First-principles data

## In2AlGaN2As2 (space group Fmm2)
PBEsol results
E_f: -0.1 eV per atom

## Hf3ZrN4 (space group Cmmm)
PBEsol results
electronic density of states near the Fermi level (within about 0.2 eV): 0.319 states/eV per atom
Voigt–Reuss–Hill shear modulus: 163.1 GPa
Young's modulus (Voigt–Reuss–Hill average): 409.7 GPa
Hill-averaged Poisson ratio: 0.256
longitudinal sound speed in the polycrystalline material: 6.355 km s⁻¹
speed of sound (shear waves, polycrystal): 3.639 km s⁻¹

## LuScSi2O7 (space group C2), +0.8% biaxial strain in the (010) plane
PBEsol results
remark: doubtful: the differences between the cells may be largely numerical noise or rounding
electron effective mass m*: 2.18 m_e

## stannite Cu2HgSiTe4 (space group I-42m)
MACE-MPA-0+D3(BJ) (machine-learned potential) results
bulk modulus B0: 53 GPa

## LiAgCSe3 (space group Cc), at 3 GPa
BLYP+D3 results
mean atomic volume: 20 Å3/atom

## YTaO4 (yttrium orthotantalate) (space group P-4m2)
PW91 results
remark: doubtful
electron effective mass m*: 0.69 m_e

## marcasite-type iron diselenide (space group Pnnm), +3% uniaxial strain along [001]
MACE-MPA-0 (machine-learned potential) results
wavenumber of the lowest-lying optical phonon at the Brillouin zone centre (negative if imaginary): 113.3 cm-1

## In2SbF (space group P4/nmm)
PBEsol results
mean atomic volume: 24 Å3/atom

## CdZn3Te4 (space group P3m1)
SevenNet-l3i5+D3(BJ) (machine-learned potential) results
E_f: -0.4 eV per atom

## RbLaS2 (space group R-3m), -1.6% uniaxial strain along [0001]
PBEsol results
static dielectric constant: 12

## CdHgTe2 (space group R3m), -0.5% uniaxial strain along [1-100]
PBEsol results
theoretical energy band gap: 0.0 eV

## RhPtAl2 (space group P4/mmm)
PET-MAD-S 1.6 (machine-learned potential) results
remark: without LO-TO splitting
maximum zone-center phonon frequency (no LO-TO splitting): 395 cm-1

## NbMo2CN2 (space group P3m1), +3% shear strain between [0001] and [11-20]
LDA results
electronic density of states near the Fermi level (within about 0.2 eV): 0.323 states/eV per atom

## AgBO2 (silver metaborate) (space group I-42d)
MACE-MPA-0 (machine-learned potential) results
wavenumber of the lowest-lying optical phonon at the Brillouin zone centre (negative if imaginary): 108.1 cm-1

## Sr2Hg4CdTl (space group R-3m)
PET-OMAD-S (machine-learned potential) results
Voigt–Reuss–Hill shear modulus: 8.58 GPa
Young's modulus (Voigt–Reuss–Hill average): 23.98 GPa
C11: 53.63 GPa
C12: 32.78 GPa
C13: 28.50 GPa
C33: 60.45 GPa

## InAlN2 (space group P4/mmm)
PET-MAD-S 1.6 (machine-learned potential) results
Voigt–Reuss–Hill shear modulus: 144.9 GPa
Young's modulus (Voigt–Reuss–Hill average): 357.4 GPa
C11: 454.8 GPa
C12: 56.37 GPa
C13: 160.2 GPa
C33: 347.5 GPa

## Ba2MnSn2O7 (space group P-421m)
PBE+U results
maximum local spin moment: 4.570 μB

## YIn2N3 (space group Immm), on the lattice of YSc2N3
PBEsol results
bulk modulus B0: 236 GPa

## In3GaTeSe3 (space group P3m1), +2.4% biaxial strain in the (0001) plane
PET-OMat-S+D3(BJ) (machine-learned potential) results
strain energy Es: 7.877 meV per atom
average in-plane stress (tensile positive): 1.725 GPa

## rutile SnO2 (space group P42/mnm)
PET-OMat-S+D3(BJ) (machine-learned potential) results
mean atomic volume: 12 Å3/atom
observed: volume 11.91 Å³/atom (diffraction)

## NbWTa2S3Te3Se2 (space group P3m1), -3% biaxial strain in the (0001) plane, other dimensions held
rVV10 results
average nearest-neighbour interatomic distance: 2.599 angstrom
shortest W nearest-neighbour distance: 2.571 angstrom
largest W–ligand distance in the first coordination shell: 2.745 angstrom

## Ta2O5 (space group Cmmm)
PBEsol results
mh* (harmonic average over directions): 2.165 m_e

## Mg14ZnGa (space group Amm2)
PBE results
theoretical energy band gap: 0.0 eV

## La2Ti2O7 (lanthanum dititanate) (space group Fd-3m), on the lattice of La2Hf2O7
r²SCAN0 results
theoretical smallest valence-to-conduction band gap at the same k-point: 5.090 eV
observed: unstrained La2Ti2O7 (monoclinic perovskite, P21): band gap 3.8 eV